Cd2Hg2SSe3 in Pm was studied in MVS, where its E_onset (α = 10 μm⁻¹) equals 2.640 eV, its reflectance at 589 nm equals 19.41 %, its n(589 nm) equals 2.556, its extinction coefficient at 589 nm equals 0.206, its n(193 nm) equals 2.078 and its extinction coefficient at 193 nm equals 1.652.

Within GGA-PBEsol, IrCo in Pm-3m (remark: not the ground state) is found to have an atomic volume of 12.3 Å³ per atom.

SrZnF4 in I41/a was studied in r²SCAN, where its calculated direct gap Eg,dir equals 5.888 eV.

CuEu2H6 in P-3m1 was studied in MACE-MPA-0 (machine-learned potential), where its atomic volume equals 10.2 Å³ per atom.

Cd4Cs2KRbSb4 in C2/m (under 6 GPa) was studied in PBE0 (remark: doubtful: the cell's symmetry or starting geometry may have kept it from a lower structure), where its calculated direct gap Eg,dir equals 1.334 eV.

Within SevenNet-0+D3(BJ) (machine-learned potential), C18H8N4O2 in C2/m is found to have an atomic volume of 9.4 Å³ per atom. Measurements on it find a volume of 10.04 Å³/atom (296 K, diffraction).

Within DFT-LDA, I6KMnSnTl in R3 is found to have a directional harmonic mean hole mass ⟨1/mh*⟩⁻¹ of 0.393 mₑ and a maximum spin magnetic moment on a single atom of 4.404 μB.

Within PBEsol+DMFT, LiHfRhGe in F-43m is found to have a maximum long-time d-shell magnetic moment in the paramagnetic phase of 0.018 μB and a largest equal-time local magnetic moment of any d shell of 1.200 μB.

BrNU in P4/nmm was studied in rVV10, where its bulk modulus equals 45 GPa.

Cl2F6Fe in R-3 (under 6 GPa) was studied in SCAN+rVV10, where its calculated band gap equals 0.00 eV.

CuSiPS in R3m was studied in HSE, where its calculated band gap equals 1.04 eV.

CaMgSb in I4/mmm (-2% uniaxial strain parallel to [001]) was studied in r²SCAN, where its DOS within ~0.2 eV of EF equals 0.209 states/eV per atom, its elastic strain energy equals 3.385 meV/atom and its uniaxial stress (tension positive) equals -2.023 GPa.